{"formula": "Ba3 O9 Sc4", "sg": "R-3", "xc": "DFT (PBEsol)", "remark": "without LO-TO splitting", "top zone-centre optical mode [cm-1]": 717}
{"formula": "Ba2 Ir1 O4", "sg": "I4/mmm", "case": "[110] axis strained uniaxially by -1.5%", "xc": "DFT (PBEsol)", "remark": "without LO-TO splitting", "top zone-centre optical mode [cm-1]": 613}
{"formula": "F6 Ga1 Na1 Tl2", "sg": "P-3m1", "xc": "DFT (PBEsol)", "remark": "without LO-TO splitting", "top zone-centre optical mode [cm-1]": 493}
{"formula": "stannite Cu2ZnGeS4", "sg": "I-42m", "case": "ε_biax = -1.5% in the (001) plane", "xc": "DFT-LDA", "remark": "without LO-TO splitting", "top zone-centre optical mode [cm-1]": 383}
{"formula": "β-KrF2", "xc": "r2SCAN+rVV10", "remark": "without LO-TO splitting", "top zone-centre optical mode [cm-1]": 523}
{"formula": "Cu1 Lu1 O1 Te1", "sg": "P4/nmm", "xc": "r2SCAN meta-GGA", "remark": "without LO-TO splitting", "top zone-centre optical mode [cm-1]": 517}
{"formula": "Ba2 I2 Mg1 Se2", "sg": "I4/mmm", "xc": "SevenNet-0 (machine-learned potential)", "remark": "without LO-TO splitting", "top zone-centre optical mode [cm-1]": 249}
{"formula": "HP3-SiS2", "case": "[100] axis strained uniaxially by +0.5%", "xc": "r2SCAN meta-GGA", "remark": "without LO-TO splitting", "top zone-centre optical mode [cm-1]": 546, "observed": "unstrained SiS2 (bulk chain structure of edge-sharing tetrahedra, Ibam): highest zone-centre phonon 630 cm⁻¹ (Raman)"}
{"formula": "β-Cu2HgI4", "sg": "I-42m", "case": "-3% uniaxial strain along [001]", "xc": "r2SCAN meta-GGA", "remark": "without LO-TO splitting", "top zone-centre optical mode [cm-1]": 133}
{"formula": "ordered GaTe0.25S0.75", "sg": "P3m1", "case": "ε_biax = -2.25% in the (0001) plane", "xc": "PET-MAD-S 1.6+D3(BJ) (machine-learned potential)", "remark": "without LO-TO splitting", "top zone-centre optical mode [cm-1]": 359}
{"formula": "BaBi", "sg": "P-62m", "xc": "DFT (PBEsol)", "remark": "without LO-TO splitting", "top zone-centre optical mode [cm-1]": 108}
{"formula": "As5 B2 Ga2 In1", "sg": "R3m", "case": "pressurized to 3 GPa", "xc": "PET-OMat-S (machine-learned potential)", "remark": "without LO-TO splitting", "top zone-centre optical mode [cm-1]": 631}
{"formula": "B4 Lu1 Y3", "sg": "Cm", "case": "ε_biax = +1.6% in the (001) plane", "xc": "MACE-MPA-0 (machine-learned potential)", "remark": "without LO-TO splitting", "top zone-centre optical mode [cm-1]": 857}
{"formula": "Al3 As3 In1 P1", "sg": "Pmm2", "case": "pressurized to 8 GPa", "xc": "DFT (PBEsol)", "remark": "without LO-TO splitting", "top zone-centre optical mode [cm-1]": 454}
{"formula": "Cu2 Se3 Si1", "sg": "Imm2", "case": "pressurized to 1 GPa", "xc": "DFT (PBEsol)", "remark": "without LO-TO splitting", "top zone-centre optical mode [cm-1]": 421}
{"formula": "ordered Si0.4375Ge0.5625", "sg": "P3m1", "case": "[0001] axis strained uniaxially by +2.4%", "xc": "r2SCAN meta-GGA", "remark": "without LO-TO splitting", "top zone-centre optical mode [cm-1]": 480}
{"formula": "Ta5Cu", "sg": "Cmmm", "xc": "HISS", "remark": "without LO-TO splitting", "top zone-centre optical mode [cm-1]": 199}
{"formula": "super-Cmcm InSb", "case": "[001] axis strained uniaxially by +1.2%", "xc": "DFT (PBEsol)", "remark": "without LO-TO splitting", "top zone-centre optical mode [cm-1]": 134, "observed": "unstrained InSb (F-43m): highest zone-centre phonon 184.8 cm⁻¹"}
{"formula": "Al1 Nb1 O4", "sg": "P2/c", "case": "ε_biax = -2% in the (100) plane", "xc": "r2SCAN meta-GGA", "remark": "without LO-TO splitting", "top zone-centre optical mode [cm-1]": 851}
{"formula": "Au2 C2 N2 O1 S1", "sg": "Pm", "case": "ε_biax = +1% in the (001) plane", "xc": "HSE06+D3", "remark": "without LO-TO splitting", "top zone-centre optical mode [cm-1]": 2323}
{"formula": "Ca1 O6 Sc2 Zr1", "sg": "R3", "xc": "DFT (PBEsol)", "remark": "without LO-TO splitting", "top zone-centre optical mode [cm-1]": 651}
{"formula": "B1 TlCl", "xc": "DFT (PBEsol)", "remark": "without LO-TO splitting", "top zone-centre optical mode [cm-1]": 77, "observed": "TlCl (Pm-3m): zone-centre TO phonon 63 cm⁻¹ (infrared reflectivity oscillator fit)"}
{"formula": "Bi2 Cu1 Mn1 O6", "sg": "C2/m", "xc": "PET-OMat-S (machine-learned potential)", "remark": "not the ground state; without LO-TO splitting", "top zone-centre optical mode [cm-1]": 565}
{"formula": "BaMnGe", "sg": "P4/nmm", "case": "-1% biaxial strain in the (100) plane", "xc": "PET-OMat-S (machine-learned potential)", "remark": "without LO-TO splitting", "top zone-centre optical mode [cm-1]": 246}